monoclinic ordered Cd<sub>0.75</sub>Zn<sub>0.25</sub>Se (Pm)
functional: r2SCAN
unit cell dimension a: 6.959 Å
b lattice parameter: 4.238 Å
lattice parameter c: 7.385 Å

tetragonal CrCu<sub>2</sub>Se<sub>4</sub> (I-42m), atomically thin sheet, 1L
functional: HSE06
CBM depth below vacuum: 4.42 eV

tetragonal Ir<sub>4</sub>Zn<sub>5</sub> (I4/mmm), (110) slab, 11.2 Å thin film
functional: PET-OMat-S (machine-learned potential)
surface energy: 2.01 J/m2

orthorhombic AgNi<sub>2</sub>Sn (Ama2), (100) slab, 6.6 Å thin film
functional: PBEsol
surface energy: 1.13 J/m2

monoclinic Au<sub>2</sub>Pb<sub>2</sub>Sn<sub>2</sub>Sr<sub>3</sub> (Cm)
functional: SOGGA
mean atomic volume: 28.4 A^3/atom

tetragonal AuNi<sub>2</sub>Pd<sub>3</sub>Zn<sub>6</sub> (I4mm)
functional: PBEsol
Debye temperature from elastic constants: 318.7 K

orthorhombic GeSr<sub>2</sub>Te<sub>4</sub> (Ama2), neutral tellurium vacancy defect (site 2 of 3), 28-atom simulation cell
functional: HSE06
average outward breathing displacement of the defect's nearest neighbours: -0.450 Å
greatest distance moved by any host atom: 0.501 Å

tetragonal NiRu<sub>4</sub>V<sub>3</sub> (I4/mmm), (100) slab, 10.5 Å thin film
functional: HSE06
N(E) within ~0.2 eV of E<sub>F</sub>: 0.530 states/eV per atom

monoclinic Hf<sub>10</sub>Sb<sub>4</sub>SnV (C2), hafnium-site tungsten (6-fold site), 1-in-20 replacement
functional: PBEsol+DMFT
largest paramagnetic-state d-shell local moment at long times: 0.472 μ_B
max. d-shell μ<sub>inst</sub>: 1.947 μ_B

tetragonal AgFPbSe (P4/nmm)
functional: vdW-DF3-opt2
theoretical band gap: 1.13 eV

tetragonal CaLaZn (I4mm), (110) slab, 5.1 Å thin film
functional: r2SCAN+SOC
N(E) within ~0.2 eV of E<sub>F</sub>: 1.257 states/eV per atom

IrAu2Zn5 (I4/mmm), (100) surface, 8.0 Å film
functional: PBEsol
N(E) within ~0.2 eV of E<sub>F</sub>: 0.274 states/eV per atom

rhombohedral Cd<sub>3</sub>Mg<sub>2</sub>S<sub>4</sub>Se (R3m), (11-20) slab, 4.1 Å thin film
functional: HSE06
theoretical band gap: 3.25 eV

tetragonal SiTbTi (P4/nmm), (100) slab, 4.0 Å thin film
functional: MACE-MPA-0 (machine-learned potential)
surface energy: 1.36 J/m2

hexagonal Ga<sub>3</sub>Sr<sub>2</sub>Zn<sub>6</sub> (P-62m)
functional: r2SCAN+D3(BJ)-ATM
remark: doubtful: it includes the strain energy of another functional's geometry
formation energy per atom: -0.30 eV/atom

cubic Ge<sub>6</sub>Os<sub>7</sub>Sc<sub>4</sub> (Im-3m), scandium-site tantalum, 1-in-8 replacement
functional: vdW-DF
N(E) within ~0.4 eV of E<sub>F</sub>: 0.653 states/eV per atom

tetragonal CdSnTe<sub>4</sub>Zn<sub>2</sub> (I-4)
functional: r2SCAN+rVV10
theoretical band gap: 0.53 eV

monoclinic GaI<sub>2</sub> (gallium(II) iodide) (C2), (100) slab, 16.5 Å thin film
functional: HSE12s
CBM depth below vacuum: 3.62 eV

rhombohedral B<sub>2</sub>GaLuO<sub>6</sub> (R-3)
functional: PBEsol
C<sub>13</sub>: 112.8 GPa
C<sub>33</sub>: 216.9 GPa
C<sub>44</sub>: 77.21 GPa
Poisson's ratio (Voigt–Reuss–Hill average): 0.298

CaRh3GaGe (P-6m2), Li substituting for Ga, 1 in 6
functional: HSE06
N(E) within ~0.4 eV of E<sub>F</sub>: 0.344 states/eV per atom

A15 Nb3Sn (Pm-3n)
functional: r2SCAN
mean atomic volume: 18.6 A^3/atom
expt.: volume = 18.64 Å³/atom (diffraction)

BaRuPtO6 (P312), (11-20) surface, 10.5 Å film
functional: HSE06
IP: 6.14 eV

tetragonal AsMnNi<sub>14</sub> (P4/mmm)
functional: PBEsol
N(E) within ~0.4 eV of E<sub>F</sub>: 1.399 states/eV per atom
spin polarization P close to the Fermi level: -35.18 %
highest spin moment of any atom: 3.048 μ_B

TaGaOCl4 (C2), sheet, 1 layer
functional: r2SCAN+rVV10
CBM depth below vacuum: 5.01 eV

AlCu<sub>2</sub>, (001)-cut slab, t ≈ 11 Å, outermost Al atoms replaced with Sn
functional: WC
N(E) within ~0.2 eV of E<sub>F</sub>: 0.323 states/eV per atom

tetragonal CrCuNi<sub>14</sub> (P4/mmm), neutral chromium-on-nickel antisite (site 1 of 5), 32-atom simulation cell
functional: PBEsol
remark: doubtful
average outward breathing displacement of the defect's nearest neighbours: -0.012 Å
greatest distance moved by any host atom: 0.020 Å

Ni4Au2Sn7 (C2/m), (100) surface, 6.6 Å film
functional: HSE06
theoretical band gap: 0.00 eV

Y4PdS2 (Cmcm), neutral C interstitial, 28-atom cell, from the pure elements
functional: r2SCAN+SOC
remark: doubtful: it includes the strain energy of another functional's geometry
defect formation energy: -0.11 eV

tetragonal Pt<sub>5</sub>SbZr (P4/mmm), zirconium-site hafnium, 1-in-4 replacement
functional: MACE-MPA-0 (machine-learned potential)
energy of substitution: -0.27 eV

tetragonal Al<sub>2</sub>GaMn (I4/mmm), (100) slab, 3.7 Å thin film
functional: r2SCAN
remark: doubtful: the cell's symmetry or starting geometry may have kept it from a lower structure
mean NN distance: 2.467 Å
geometric slab thickness excluding atomic radii: 3.648 Å
shortest interatomic distance: 2.367 Å

hexagonal Ca<sub>5</sub>HP<sub>3</sub> (P6<sub>3</sub>/mcm), neutral hydrogen vacancy defect, 36-atom simulation cell
functional: PBEsol
net spin magnetic moment per cell: 1 μ_B
highest spin moment of any atom: 0.037 μ_B

tetragonal MgN<sub>4</sub>Zr<sub>3</sub> (I4/mmm), (100) slab, 4.5 Å thin film
functional: PBEsol
surface energy: 1.58 J/m2